SCAN gives Tl2SnS3 [C2/m] a calculated Eg of 1.19 eV. As measured, it has a band gap of 1.44 eV (indirect).
B3LYP predicts that marcasite-type chromium diantimonide has a calculated Eg of 0.00 eV. In experiments on CrSb2 (Pnnm), the band gap is 0.1 eV (single crystal, activated resistivity).
r2SCAN+D3 predicts that olivine lithium nickel phosphate has a calculated Eg of 2.97 eV. As measured, LiNiPO4 (Pnma) has an optical gap of 5.1 eV (powder, main absorption edge in diffuse reflectance).
G0W0@HSE06 with spin-orbit coupling gives CdI2-type manganese(II) iodide (cell and atomic positions from r²SCAN+U+rVV10) a calculated Eg of 4.16 eV. Experiment gives MnI2 (P-3m1) a band gap of 4.4 eV (film, 1 layer, scanning tunnelling microscopy and spectroscopy).
HSE06 gives chalcostibite copper antimony disulfide a calculated Eg of 1.66 eV. In experiments on it, the band gap is 1.5 eV.
HISS gives antifluorite lithium oxide (using the r²SCAN-relaxed structure) a calculated Eg of 7.54 eV. As measured, it has a band gap of 8.0 eV (single crystal).
G0W0@r2SCAN gives Na2Ga2GeS6 [Fdd2, orthorhombic] (using the r²SCAN-relaxed structure) a calculated Eg of 4.56 eV. In the lab, Na2Ga2GeS6 (Fdd2) shows a band gap of 3.29 eV (orthorhombic).
B3LYP predicts that double perovskite cesium sodium bismuth chloride has a calculated Eg of 5.00 eV. As measured, Cs2NaBiCl6 (Fm-3m) has an optical gap of 3.1 eV (powder, diffuse reflectance).
vdW-DF-cx predicts that hemimorphite (Zn4Si2O7(OH)2·H2O) has a calculated Eg of 3.31 eV.
GLLB-SC predicts that Cs5P5Se12 [P-4] (on the r2SCAN+rVV10 structure) has a calculated Eg of 2.61 eV. Measurements on it find an optical gap of 2.17 eV (approximate absorption edge).
MS2 predicts that rock-salt sodium iodide has a calculated Eg of 4.45 eV. As measured, it has a band gap of 5.89 eV.
r2SCAN-L predicts that chalcopyrite cadmium silicon phosphide has a calculated Eg of 1.56 eV. When it is measured, the band gap is 2.2 eV (chalcopyrite, 298 K).
PBE0 gives strontium hexaboride (SrB6) [Pm-3m, cubic] a calculated Eg of 1.08 eV. Experiment gives it a band gap of 1.15 eV (cubic hexaboride, single crystal, ARPES).
r²SCAN predicts that BaV2O5(SeO3) [Pnma, orthorhombic] has a calculated Eg of 2.13 eV. When it is measured, the band gap is 2.13 eV (powder, UV-vis diffuse reflectance).
PBE0 predicts that chalcopyrite cadmium germanium phosphide (using the r²SCAN-relaxed structure) has a calculated Eg of 2.29 eV. In the lab, it shows a band gap of 1.72 eV (chalcopyrite, 298 K, direct).
HSE06 gives 3R-zirconium dichloride a calculated Eg of 1.46 eV.